DFT results

| Crystal | Space group | System | Method | Result | observed |
|---|---|---|---|---|---|
| AlScBeO₄ | Pnma | - | DFT-r2SCAN | crystal density 3.52 g/cm3; energy above the convex hull of competing phases 124 meV per atom; E_coh per atom 6.55 eV/atom | - |
| Sn₄Pt₉Rh₁₅ | R3̄m | - | DFT-r2SCAN | volume per atom 15.0 Å³/atom | - |
| LiTaB₂O₆ | R3̄ | - | r2SCAN+U | shear modulus G 45 GPa; tensile modulus 111 GPa | - |
| Al₄MgSc₅ | P4/mmm | - | DFT-r2SCAN | bulk modulus 74 GPa | - |
| Hf₂₂UMgO₂₄N₁₆ | Pm | - | r2SCANh | energy above the convex hull of competing phases 50 meV per atom | - |
| Zn₃Te₂Se | I4̄m2 | - | DFT-HSE06 | volume per atom 27.0 Å³/atom | - |
| V₂₆RhN₂₇ | P6̄m2 | - | DFT-r2SCAN | heat of formation -1.27 eV/atom | - |
| Ga₂Co | P4/mmm | (100) surface plane | PET-MAD | ΔE_ads of undissociated H₂ (relaxed and computed with an ML potential) -0.11 eV | - |
| HgDy₄S₂ | Cmcm | neutral sulfur vacancy, S-rich | DFT-r2SCAN | formation enthalpy 5.03 eV | - |
| clinopyroxene-type VLiO₃ | - | - | DFT-r2SCAN | calculated minimum direct energy gap 3.54 eV | band gap = 3.1 eV (powder, 295 K, diffuse reflectance) |
| V₂TeO₇ | Pca2₁ | - | DFT-HSE06 | calculated minimum direct energy gap 3.88 eV; calculated E_gap with SO coupling 3.74 eV | - |
| Al₉Co₂Ba | P6/mmm | - | DFT-r2SCAN | bulk modulus 90 GPa | - |
| MnNb2O6 | P21/c | - | DFT-r2SCAN | calculated bandgap 2.44 eV | - |
| Sr3ThHf2N6 | C2/m | - | DFT-r2SCAN | crystal density 8.32 g/cm3; E_coh per atom 5.93 eV/atom | - |
| W₆In₄N₉ | P6̄m2 | - | r2SCAN+rVV10 | crystal density 11.87 g/cm3; energy above the convex hull of competing phases 9 meV per atom; E_coh per atom 5.96 eV/atom; DOS(EF) 0.25 per eV per atom | - |
| TcWTa₁₄Ba₈O₄₈ | P312 | - | DFT-r2SCAN | bulk modulus 96 GPa | - |
| Cu₂AgO₄ | P2₁/c | (101̄) surface plane | DFT-r2SCAN | work function Φ 5.96 eV | - |
| Sc₃₁AgSe₃₂S₁₆ | P1 | - | r2SCANh | volume per atom 23.1 Å³/atom | - |
| Gd16NbSi7O40 | P1 | - | DFT-r2SCAN | crystal density 6.82 g/cm3; energy above the convex hull of competing phases 26 meV per atom; E_coh per atom 6.92 eV/atom | - |
| K₂Na₂Bi₂Si₂O₁₃C₂ | C2 | - | DFT-HSE06 | calculated bandgap 4.83 eV | - |
| ThPbO₄ | P2/c | - | HSE06+D3 | magnetization M 0.00 μ_B/atom | - |
| Al₂Au₆Cu | P6̄2m | (112̄1) surface plane, slab: large | the study of adsorption in BEEF-vdW (on RPBE's structures) | standard deviation of the hydrogen adsorption energy over the BEEF-vdW ensemble 0.26 eV; BEEF-vdW ensemble standard deviation of the CO adsorption energy 0.40 eV; σ_BEEF-vdW(ΔE_ads(H) − ΔE_ads(CO)) 0.18 eV | - |
| Cd₄B₆O₁₃ | I4̄3m | - | DFT-HSE06 | calculated minimum direct energy gap 4.33 eV; calculated E_gap with SO coupling 4.21 eV; crystal density 5.06 g/cm3; energy above the convex hull of competing phases 19 meV per atom | - |
| GeMoO₅ | P4/n | - | DFT-r2SCAN | shear modulus G 39 GPa; tensile modulus 90 GPa | - |